Q: What does EAM (force field) give for PdFe [R-3m]?
A: The incompressibility is 172 GPa.

Q: What does LDA give for monoclinic PbBaN2C2S2Cl2 [Pm] (under uniaxial strain of -0.8% in the [010] direction) (remark: doubtful)?
A: The orientationally averaged effective hole mass (harmonic average) is 0.933 m0.

Task: estimate the PBEsol result for cubic SnCsBr3 [Pm-3m] (constrained to the CsSnI3 lattice).
Answer: G_VRH 6.00 GPa, modulus of elasticity (Hill average) 14.42 GPa, c11 19.86 GPa, c12 2.15 GPa and c44 4.60 GPa

Q: What does PBEsol give for trigonal CrTi2N3 [P-3m1]?
A: The density of electronic states g(E) within roughly 0.2 eV on either side of the Fermi level is 0.483 states/eV per atom, the DOS spin polarization near E_F is 15.53 % and the max. atomic spin moment m_s is 1.781 μB.

Q: What does PBE give for orthorhombic ordered InSe0.5S0.5 [Pmn21]?
A: The lowest zone-centre optic mode frequency (negative when imaginary) is 35.11 cm⁻¹.

Task: estimate the PBE+D3(BJ) result for Ge3Si [P3m1] (remark: without LO-TO splitting).
Answer: highest optical phonon frequency at Γ 397 cm⁻¹

Task: estimate the PET-OMat-S+D3(BJ) (machine-learned potential) result for GaAl2P3 [P3m1].
Answer: volume per atom 20 Å³ per atom

Q: What does PET-OMAD-S (machine-learned potential) give for a sheet of HfSe2?
A: The lowest zone-centre optic mode frequency (negative when imaginary) is 94.16 cm⁻¹.

Q: What does PBEsol give for LiFeS2 [C2/m]?
A: The formation enthalpy is -0.8 eV/atom.

Q: What does r2SCAN give for monoclinic NiRuGe2 [P21]?
A: The formation enthalpy is -0.2 eV/atom.

Task: estimate the GFN1-xTB (tight binding) result for PbSi5N8 [R-3m].
Answer: electron effective mass m* 0.29 m0

Q: What does PBE0@PBE give for tetragonal PtGeO2 [P4mm]?
A: The calculated minimum vertical band gap is 2.535 eV.

Q: What does PBE give for cubic Zn3Mn [Pm-3m] (constrained to the MnNi3 lattice)?
A: The magnetization M is 0.4 μB per atom.

Task: estimate the r2SCAN result for monoclinic AlMgPO5 [P21/c] (shear strain of +2.25% between the [010] and [001] directions).
Answer: total energy per atom referenced to zero strain 0.956 meV/atom and tangential stress 1.097 GPa

Task: estimate the PBEsol result for a nanosheet of SnSb2Te4 (in-plane ε_xx = ε_yy = +1.5%).
Answer: average nearest-neighbor distance 3.051 Å, separation of the outermost nuclei along the surface normal 10.84 Å, shortest bond length from Sn to its first coordination sphere 3.125 Å and maximum distance from Sn to its first-shell neighbors 3.125 Å

Q: What does LDA give for trigonal ordered Ga0.5Al0.5Sb [P3m1] (at p = 20 GPa)?
A: The volume per atom is 23 Å³ per atom.

Task: estimate the r²SCAN+rVV10 result for orthorhombic TaCa2ScO6 [Pmm2] (remark: doubtful).
Answer: orientationally averaged effective hole mass (harmonic average) 1.519 m0

Task: estimate the PBE result for CdZnSn2O6 [R3] (+1% biaxial strain in the (0001) plane).
Answer: ε_⊥ (normal to the (0001) plane) -0.883 %

Task: estimate the HSE06@PBE result for a sheet of Ge4NH4I.
Answer: calculated minimum vertical band gap 1.963 eV

Q: What does PBEsol give for rhombohedral ordered In0.75Al0.25P [R3m] (under biaxial strain of -2% in the (0001) plane) (remark: without LO-TO splitting)?
A: The highest optical phonon frequency at Γ is 436 cm⁻¹.

Q: What does r2SCAN give for orthorhombic VCoSi2 [Pmmm]?
A: The volume per atom is 11 Å³ per atom.

Q: What does GFN1-xTB (tight binding) give for orthorhombic ordered Sn0.5Ge0.5C7 [Amm2]?
A: The lowest zone-centre optic mode frequency (negative when imaginary) is 180.6 cm⁻¹.

In the lab, Ga0.75Al0.25As (alloy, F-43m) shows a band gap of 1.81 eV (film, 300 K, direct, reflectivity).
Q: What does HSE06@PBE give for monoclinic ordered Ga0.75Al0.25As [Cm]?
A: The calculated minimum vertical band gap is 1.539 eV.

Q: What does HSE03 give for a sheet of CuSn3O4?
A: The magnetization M is 0.1 μB per atom.

Q: What does PBE give for SnSi3C4 [P3m1] (+3% biaxial strain in the (0001) plane)?
A: The total energy per atom referenced to zero strain is 28.98 meV/atom and the avg. in-plane stress (+ = tension) is 12.25 GPa.

Q: What does MACE-MPA-0 (machine-learned potential) give for trigonal CoRh [P3m1]?
A: The c44 is 95.57 GPa, the Poisson's ratio from the Hill-averaged bulk and shear moduli is 0.288, the speed of sound (longitudinal, polycrystalline) is 6.068 km/s, the polycrystalline transverse sound velocity is 3.312 km/s and the Debye temperature from elastic wave velocities is 469.1 K.

Q: What does PBEsol give for trigonal Mn3Cu3AsSb2 [P3m1]?
A: The volume per atom is 17 Å³ per atom.

Q: What does PBE give for α-quartz SiO2 (+1.5% biaxial strain in (0001), no Poisson relaxation) (remark: doubtful)?
A: The orientationally averaged effective hole mass (harmonic average) is 3.652 m0.

In experiments on InN (P63mc), the volume is 15.39 Å³/atom (diffraction).
Task: estimate the LDA result for wurtzite InN.
Answer: volume per atom 15 Å³ per atom

Task: estimate the SevenNet-l3i5 (machine-learned potential) result for trigonal TiTa2C3 [P-3m1] (under biaxial strain of -0.75% in the (11-20) plane).
Answer: total energy per atom referenced to zero strain 2.115 meV/atom and avg. in-plane stress (+ = tension) -4.170 GPa

Task: estimate the r2SCAN result for Ag2Mn2B2O7 [P-31c].
Answer: max. atomic spin moment m_s 3.970 μB

Task: estimate the r²SCAN+rVV10 result for rhombohedral SnCdSe2 [R-3m] (remark: doubtful: it includes the strain energy of another functional's geometry).
Answer: formation enthalpy -0.5 eV/atom